DFT results

Formula  Space group  Case  lab value  Functional  Result
MgAgAs-type LuAuSn (110) surface  -  t<sub>film</sub> = 4.6 Å  -  r2SCAN+D3(BJ)  EA 3.61 eV
N1 Na1 O2  Imm2, no. 44  neutral native Na interstitial, 32-atom simulation cell, with respect to the elemental phases  -  SevenNet-l3i5 (machine-learned potential)  E<sub>form</sub> -0.86 eV
lead tin oxide (PbSnO<sub>2</sub>)  P4mm, no. 99  isolated sheet, 3 monolayers  -  rev-vdW-DF2  cleaving energy 0.66 J/m²
Zr3NbC4  R-3m  neutral C vacancy (next to 6 Zr), 32-atom cell  -  PBEsol  electronic density of states near the Fermi level (within about 0.4 eV) 0.269 states/eV per atom
cobalt nickel silicide (Co<sub>2</sub>NiSi<sub>6</sub>)  Immm, no. 71  -  -  PBEsol  cell length a 3.760 angstrom; unit-cell parameter b 5.334 angstrom; unit cell dimension c 11.30 angstrom; volumetric mass density 5.058 g cm⁻³; average nearest-neighbor distance ⟨d<sub>NN</sub>⟩ 2.298 angstrom; minimum atomic pair distance r<sub>min</sub> 2.293 angstrom
InGaP2  P3m1  (11-20) surface, 4.0 Å film  bulk InGaP2 (phase not stated): band gap 1.86 eV (lattice-matched to GaAs; varies with ordering)  HSE06@PBE  calculated band gap E<sub>g</sub> 2.61 eV
dhcp Al  -  -  Al (Fm-3m): volume 16.41 Å³/atom (diffraction)  PBE  average volume per atom 16.6 Å^3/atom
L11 NiCu (11-20) surface  R-3m, no. 166  t<sub>film</sub> = 4.9 Å  -  LDA  workfunction 4.88 eV
titanium tin sulfide (TiSn<sub>2</sub>S<sub>6</sub>)  C2/m, no. 12  -  -  LDA  formation energy from the elements -0.78 eV/atom
rock salt InAs (001) surface  -  t<sub>film</sub> = 11.5 Å  -  LDA  electronic density of states near the Fermi level (within about 0.2 eV) 0.537 states/eV per atom
TiMnZnPb intermetallic  Pmm2, no. 25  -  -  PBEsol  cell length a 2.953 angstrom; unit-cell parameter b 3.906 angstrom; unit cell dimension c 5.856 angstrom; volumetric mass density 9.227 g cm⁻³; average nearest-neighbor distance ⟨d<sub>NN</sub>⟩ 2.653 angstrom; minimum atomic pair distance r<sub>min</sub> 2.531 angstrom
Bi3 S2 Sb1 Te4  Cm, no. 8  neutral Te monovacancy (next to 6 Bi), 30-atom supercell  -  PBE0@PBE  calculated maximum gap around the Fermi energy 1.159 eV; calculated energy of the lowest unoccupied state relative to the highest occupied state 1.159 eV
cadmium indium gallium selenide (CdInGaSe<sub>4</sub>)  I-4, no. 82  Zn replacing Ga, substituted fraction x = 1/5  -  PET-OMat-S (machine-learned potential)  energy of substitution 0.68 eV
B1 N1  -  (110) slab, slab thickness of about 8 Å  -  revPBE  calculated band gap E<sub>g</sub> 2.48 eV
CoCu<sub>2</sub> intermetallic  Fm-3m, no. 225  -  -  PBE  spin polarisation in the vicinity of the Fermi level -76.19 %; maximum site-projected spin moment 1.612 μB
Ti3C2Si  P63/mmc  -  -  r2SCAN  electronic density of states near the Fermi level (within about 0.4 eV) 0.288 states/eV per atom
aluminum arsenide (AlAs)  Pa-3, no. 205  -  AlAs (F-43m): volume 22.67 Å³/atom (diffraction)  r2SCAN  average volume per atom 21.1 Å^3/atom
Nb<sub>2</sub>Mo<sub>3</sub> intermetallic  I4/mmm, no. 139  (110) surface, t<sub>film</sub> = 4.5 Å  -  rev-vdW-DF2  electronic density of states near the Fermi level (within about 0.2 eV) 1.269 states/eV per atom
tungsten molybdenum nitride (W<sub>2</sub>MoN<sub>3</sub>)  P-62m, no. 189  (10-10) surface, t<sub>film</sub> = 4.3 Å  -  r2SCAN  workfunction 4.53 eV
Sr2GaVO6  Fm-3m  Cl substituting for O, 1 in 24  -  PBEsol  total spin magnetic moment of the cell 1 μB; maximum site-projected spin moment 0.977 μB
hafnium molybdenum nitride (HfMoN<sub>2</sub>)  P-6m2, no. 187  C replacing N, substituted fraction x = 1/18  -  LDA  electronic density of states near the Fermi level (within about 0.4 eV) 0.266 states/eV per atom
nickel oxide (NiO)  P4<sub>2</sub>/mmc, no. 131  -  -  PBEsol  calculated energy of the lowest unoccupied state relative to the highest occupied state 0.000 eV
tungsten molybdenum sulfide (WMoS<sub>4</sub>)  C2/m, no. 12  isolated sheet, 3 monolayers  -  PBE+D3(BJ)  EA 4.19 eV
ruthenium nickel germanide (RuNiGe<sub>2</sub>)  P2<sub>1</sub>, no. 4  (100) surface, t<sub>film</sub> = 4.8 Å  -  PBE  γ<sub>surf</sub> 1.32 J/m²